First-principles data

chalcopyrite MgSiN2 [I-42d]
functional: r²SCAN
bulk over shear modulus: 1.76
longitudinal sound speed: 10.2 km/s
transverse sound speed: 5.81 km/s
mean sound speed: 6.46 km/s
Debye temperature: 877 K
minimum lattice thermal conductivity: 2.5 W/(m K)
measured: MgSiN2 (Pna21): longitudinal speed of sound = 10.33 km/s (polycrystal), transverse speed of sound = 5.99 km/s (polycrystal), mean speed of sound = 6.65 km/s (polycrystal), Debye temperature = 900 K (polycrystal, from elastic constants)

CoFeCrSi [F-43m]
functional: r²SCAN
remark: metallic, and in good metals electrons carry most of the heat
bulk over shear modulus: 2.59
longitudinal sound speed: 7.09 km/s
transverse sound speed: 3.58 km/s
mean sound speed: 4.01 km/s
Debye temperature: 540 K
minimum lattice thermal conductivity: 1.6 W/(m K)